DFT results

Formula	Space group	Functional	Result	observed
intermetallic Sc4RhPd3	#123	r²SCAN	plasma frequency along the a axis 5.8 eV; plasma frequency ω_p along c 5.9 eV	-
intermetallic YZnSn2	#129	PBEsol+SOC	plasma energy ħω_p 4.9 eV; rms Fermi velocity √⟨v_F²⟩ 0.72 ×10⁶ m/s; density of states at the Fermi level for both spins 0.40 per eV per atom; electron-phonon coupling parameter λ_ep 0.67; transport electron-phonon coupling constant 0.69; energy below which phonons contribute 50% of the transport coupling constant λ_tr 7.3 meV	-
intermetallic CaNi3Ga2	#191	r²SCAN	plasma energy ħω_p 4.9 eV; rms Fermi velocity √⟨v_F²⟩ 0.69 ×10⁶ m/s; ħω_ln 15 meV; root-mean-square phonon energy ħω_2 weighted by electron–phonon coupling 18 meV; EPC constant λ × second moment of the phonon energy ⟨ω²⟩ 74 meV²; phonon energy at which the cumulative electron-phonon coupling λ(ω) reaches half its total 16 meV	-
LaRu2As2 (lanthanum ruthenium arsenide)	#139	r²SCAN	plasma energy ħω_p 4.2 eV; rms Fermi velocity √⟨v_F²⟩ 0.53 ×10⁶ m/s; density of states at the Fermi level for both spins 0.47 per eV per atom; electron-phonon coupling parameter λ_ep 1.43; transport electron-phonon coupling constant 1.49; energy below which phonons contribute 50% of the transport coupling constant λ_tr 4.2 meV	-
CaPt3P (calcium platinum phosphide)	#129	r²SCAN	plasma energy ħω_p 3.7 eV; rms Fermi velocity √⟨v_F²⟩ 0.47 ×10⁶ m/s; ħω_ln 8.7 meV; root-mean-square phonon energy ħω_2 weighted by electron–phonon coupling 12 meV; EPC constant λ × second moment of the phonon energy ⟨ω²⟩ 180 meV²; phonon energy at which the cumulative electron-phonon coupling λ(ω) reaches half its total 7.5 meV	-
Hf2TiN (hafnium titanium nitride)	#71	PBEsol+SOC	plasma energy ħω_p 3.7 eV; rms Fermi velocity √⟨v_F²⟩ 0.38 ×10⁶ m/s; ħω_ln 19 meV; root-mean-square phonon energy ħω_2 weighted by electron–phonon coupling 28 meV; EPC constant λ × second moment of the phonon energy ⟨ω²⟩ 270 meV²; phonon energy at which the cumulative electron-phonon coupling λ(ω) reaches half its total 17 meV	-
Tb2PtAl6Si4 (terbium platinum aluminum silicide)	#166	r²SCAN	plasma energy ħω_p 4.0 eV; rms Fermi velocity √⟨v_F²⟩ 0.75 ×10⁶ m/s; ħω_ln 22 meV; root-mean-square phonon energy ħω_2 weighted by electron–phonon coupling 29 meV; EPC constant λ × second moment of the phonon energy ⟨ω²⟩ 200 meV²; phonon energy at which the cumulative electron-phonon coupling λ(ω) reaches half its total 23 meV	-
Pt2Te (platinum telluride)	#194	r²SCAN	plasma energy ħω_p 6.2 eV; rms Fermi velocity √⟨v_F²⟩ 0.77 ×10⁶ m/s; density of states at the Fermi level for both spins 0.49 per eV per atom; electron-phonon coupling parameter λ_ep 0.48; transport electron-phonon coupling constant 0.51; energy below which phonons contribute 50% of the transport coupling constant λ_tr 11 meV	-
intermetallic CoGa2Al6	#189	r²SCAN	plasma energy ħω_p 6.5 eV; rms Fermi velocity √⟨v_F²⟩ 0.98 ×10⁶ m/s; density of states at the Fermi level for both spins 0.26 per eV per atom; electron-phonon coupling parameter λ_ep 0.76; transport electron-phonon coupling constant 0.89; energy below which phonons contribute 50% of the transport coupling constant λ_tr 7.1 meV	-
intermetallic Mg3TiNi2	#227	r²SCAN	plasma energy ħω_p 2.7 eV; rms Fermi velocity √⟨v_F²⟩ 0.32 ×10⁶ m/s; ħω_ln 23 meV; root-mean-square phonon energy ħω_2 weighted by electron–phonon coupling 26 meV; EPC constant λ × second moment of the phonon energy ⟨ω²⟩ 120 meV²; phonon energy at which the cumulative electron-phonon coupling λ(ω) reaches half its total 24 meV	-
MnP-type GePd	-	r²SCAN	plasma energy ħω_p 5.2 eV; rms Fermi velocity √⟨v_F²⟩ 0.80 ×10⁶ m/s; density of states at the Fermi level for both spins 0.26 per eV per atom; electron-phonon coupling parameter λ_ep 0.32; transport electron-phonon coupling constant 0.35; energy below which phonons contribute 50% of the transport coupling constant λ_tr 12 meV	-
Ta4WMo	P4/mmm	PBEsol+SOC	plasma energy ħω_p 6.7 eV; rms Fermi velocity √⟨v_F²⟩ 0.55 ×10⁶ m/s; ħω_ln 14 meV; root-mean-square phonon energy ħω_2 weighted by electron–phonon coupling 17 meV; EPC constant λ × second moment of the phonon energy ⟨ω²⟩ 160 meV²; phonon energy at which the cumulative electron-phonon coupling λ(ω) reaches half its total 16 meV	-
S2SbSc4	#63	PBEsol+SOC	plasma energy ħω_p 2.1 eV; rms Fermi velocity √⟨v_F²⟩ 0.30 ×10⁶ m/s; density of states at the Fermi level for both spins 0.37 per eV per atom; electron-phonon coupling parameter λ_ep 0.25; transport electron-phonon coupling constant 0.26; energy below which phonons contribute 50% of the transport coupling constant λ_tr 17 meV	-
Hf2Se (hafnium selenide)	#194	PBEsol+SOC	plasma energy ħω_p 2.3 eV; rms Fermi velocity √⟨v_F²⟩ 0.33 ×10⁶ m/s; ħω_ln 12 meV; root-mean-square phonon energy ħω_2 weighted by electron–phonon coupling 14 meV; EPC constant λ × second moment of the phonon energy ⟨ω²⟩ 48 meV²; phonon energy at which the cumulative electron-phonon coupling λ(ω) reaches half its total 12 meV	-
IrTe2 (iridium telluride)	#12	PBEsol+SOC	plasma energy ħω_p 2.1 eV; rms Fermi velocity √⟨v_F²⟩ 0.47 ×10⁶ m/s; ħω_ln 14 meV; root-mean-square phonon energy ħω_2 weighted by electron–phonon coupling 16 meV; EPC constant λ × second moment of the phonon energy ⟨ω²⟩ 28 meV²; phonon energy at which the cumulative electron-phonon coupling λ(ω) reaches half its total 14 meV	IrTe2 (P-3m1): plasma energy = 4.84 eV (roughly, in the basal plane, at 300 K, by optical reflectance, on a single crystal)
Sr2CuO4 (strontium copper oxide)	#139	r²SCAN	plasma energy ħω_p 3.4 eV; rms Fermi velocity √⟨v_F²⟩ 0.61 ×10⁶ m/s; ħω_ln 41 meV; root-mean-square phonon energy ħω_2 weighted by electron–phonon coupling 46 meV; EPC constant λ × second moment of the phonon energy ⟨ω²⟩ 550 meV²; phonon energy at which the cumulative electron-phonon coupling λ(ω) reaches half its total 46 meV	-